We ran r2SCAN meta-GGA on Ba₂AuIn₃ in Cm, #8 (remark: without LO-TO splitting) and found that its top zone-centre optical mode is 140 cm^-1.

When GaAl₃N₂P₂ in Pm, #6 (uniaxial [001] strain of +4.5%) is calculated with PBEsol on HSE06 bands + spin-orbit coupling, the p-type carrier mobility at 300 K (orientational average) is 132.8 cm2/V·s, the longitudinal hole mobility μ_h (along the stress, T = 300 K) is 15.14 cm2/V·s and the average μ_h normal to the stress axis at 300 K is 191.7 cm2/V·s.

We ran r2SCAN meta-GGA on Ga2Al2N3P in P3m1 (+1.6% biaxial strain in the (0001) plane, other dimensions held) (remark: without LO-TO splitting) and found that its top zone-centre optical mode is 730 cm^-1.

We ran r2SCAN meta-GGA on Ga₂AlAsBi₂ in P3m1, #156 (with the lattice vectors of Ga₂AlAsSb₂) and found that its mean nearest-neighbour (NN) spacing is 2.549 angstrom and its mean bond length between the Bi site and its 4 nearest neighbours is 2.647 angstrom.

When BeMg₃Te₄ in P4̄3m, #215 is calculated with HSE06 hybrid DFT, the average volume per atom is 30.5 A^3/atom.

When BN in Fmm2, #42 is calculated with DFT-LDA, the frequency of the lowest Γ-point optical mode (negative values denote imaginary frequencies) is 760.4 cm^-1.

We ran HSE12 on delta′-NbN in P6₃/mmc, #194 (uniaxial [0001] strain of -0.8%) and found that its frequency of the lowest Γ-point optical mode (negative values denote imaginary frequencies) is 186.9 cm^-1.

As measured, unstrained NbS2 (3-layer polytype, R3m) has a highest zone-centre phonon of 450 cm⁻¹ (Raman spectroscopy). We ran r2SCAN+D3(BJ) on 3R-NbS₂ (+0.5% biaxial strain parallel to (0001)) (remark: without LO-TO splitting) and found that its top zone-centre optical mode is 391 cm^-1.

When MgV₂O₆ in C2/m, #12 is calculated with SCAN0, the calculated lowest direct band-gap energy E_dir is 5.273 eV.

We ran MS-B86bl on Pt4Ni in I4/m and found that its magnetic moment per atom is 0.33 μB per atom.

When MgAuSn in F4̄3m, #216 (with the lattice vectors of MgCuSn) is calculated with HSE06 hybrid DFT, the calculated bandgap energy is 0.00 eV.

When InGa₂N₃ in Imm2, #44 (under 7.5 GPa) is calculated with GFN1-xTB (tight binding), the average volume per atom is 13.2 A^3/atom.